First-principles data

Task: estimate the PBEsol result for cubic GeTe in #225.
Answer: calculated band gap 0.2 eV
Experiment gives GeTe (amorphous) an optical gap of 0.7 eV (298 K, Tauc extrapolation, optical absorption).

Task: estimate the PBE result for BaSrTi2O6 in Fm-3m (remark: doubtful: the cells may differ in a second way, such as a distortion that only some of them made, so their differences needn't come from the stated change).
Answer: calculated band gap 1.9 eV
Measurements on Ba0.5Sr0.5TiO3 (alloy, Pm-3m) find an optical gap of 3.96 eV (film).

Task: estimate the GLLB-SC result for MgZnSc4O8 in #216.
Answer: calculated band gap 6.5 eV

Task: estimate the HSE06@PBE result for Mg2ZnO3 in P-3m1 (+0.75% biaxial strain in the (0001) plane).
Answer: calculated band gap 4.9 eV

Q: What does LDA give for SnNbGe2 in P-4m2?
A: The calculated band gap is 0.0 eV.

Q: What does LDA give for NbBiI in P3m1?
A: The calculated band gap is 0.0 eV.

Q: What does non-SCC DFTB (tight binding) give for hexagonal diamond (C) (+0.8% biaxial strain parallel to (0001))?
A: The calculated band gap is 7.3 eV.
As measured, unstrained C (diamond, Fd-3m) has a band gap of 5.5 eV (300 K).

Task: estimate the PBEsol result for NiCu2Zn in P4/mmm (-0.8% biaxial strain in the (001) plane).
Answer: calculated band gap 0.0 eV

Task: estimate the PW91 result for VTi2GeSi5 in #107 (cell parameters taken from VW2GeSi5).
Answer: calculated band gap 0.0 eV

Task: estimate the PBE+rVV10L result for Sc2In in #194.
Answer: calculated band gap 0.0 eV

Task: estimate the HSE06@PBE result for rock-salt ZnO in #225 (-2% biaxial strain parallel to (110)).
Answer: calculated band gap 2.5 eV
As measured, unstrained ZnO (wurtzite, P63mc) has a band gap of 3.4 eV (300 K).

Q: What does HSE06 give for SiS2-type BeCl2 (+1% biaxial strain parallel to (100))?
A: The calculated band gap is 7.9 eV.

Task: estimate the optB88-vdW result for Zr3Si3N8 in #174.
Answer: calculated band gap 2.2 eV

Q: What does GW (G0W0 from LDA) give for rutile HfO2 (+3% uniaxial deformation along [110], cell otherwise fixed)?
A: The calculated band gap is 5.8 eV.
Experiment gives unstrained HfO2 (monoclinic, P21/c) a band gap of 5.7 eV.

Q: What does PBE give for Hf3ZrO8 in #38 (+1.6% (001) biaxial strain, out-of-plane dimension fixed)?
A: The calculated band gap is 4.1 eV.

Q: What does LAK give for HfSe2 in #194 (remark: doubtful: so small a gap may close between the k-points)?
A: The calculated band gap is 0.1 eV.
In the lab, HfSe2 (phase not stated) shows a band gap of 1.13 eV (indirect, bulk).

Task: estimate the HSE06+D3(BJ) result for α-CsPbBr3.
Answer: calculated band gap 2.1 eV

Task: estimate the r2SCAN result for FeS in #186 (remark: doubtful).
Answer: calculated band gap 0.0 eV
Experimentally, FeS (P-62c) has a band gap of 0.1 eV (p-type).

Task: estimate the PW91 result for MnFe3 in Pmm2 (+1.6% biaxial strain in the (010) plane).
Answer: calculated band gap 0.0 eV

Task: estimate the PBE+D3(BJ) result for InSb in #59 (uniaxial [100] strain of -0.75%).
Answer: calculated band gap 0.0 eV
In experiments on unstrained InSb (F-43m), the band gap is 0.17 eV (298 K).

Q: What does PBEsol give for CrTiSiN in R3m (-1% biaxial strain in the (0001) plane)?
A: The calculated band gap is 0.0 eV.

Q: What does RPBE give for Ga3AlO6 in #146?
A: The calculated band gap is 3.5 eV.
Experimentally, Al0.5Ga1.5O3 (alloy, monoclinic beta, C2/m) has a band gap of 5.15 eV (film, XPS energy loss onset).

Task: estimate the SCAN result for Sn2STe in #166.
Answer: calculated band gap 0.0 eV

Q: What does r2SCAN give for siderite (FeCO3) (uniaxial [1-100] strain of +3%)?
A: The calculated band gap is 0.9 eV.

Q: What does PBE give for a 2D form of HfNbSe4 (cell parameters taken from HfVSe4)?
A: The calculated band gap is 0.0 eV.

Q: What does PBEsol give for SnAsGe2 in Pmm2?
A: The calculated band gap is 0.0 eV.

Q: What does HSE03 give for SrCaTi2O6 in #99 (cell parameters taken from SrPbTi2O6)?
A: The calculated band gap is 3.0 eV.

Q: What does PBE give for MnCoPd2 in #47 (+1% uniaxial deformation along [001], cell otherwise fixed)?
A: The calculated band gap is 0.0 eV.

Q: What does r2SCAN give for Mo3Al in Immm?
A: The calculated band gap is 0.0 eV.
In experiments on Mo3Al (Pm-3n), the band gap is 0 eV (a metal, no gap).

Q: What does r2SCAN give for Ca2GaSbO6 in #123?
A: The calculated band gap is 2.1 eV.

Task: estimate the revTPSS result for MnFePtNi in P4mm (-1.6% biaxial strain in the (110) plane).
Answer: calculated band gap 0.0 eV

Q: What does HSE03 give for ScInO3 in #161 (cell parameters taken from ScBiO3)?
A: The calculated band gap is 3.1 eV.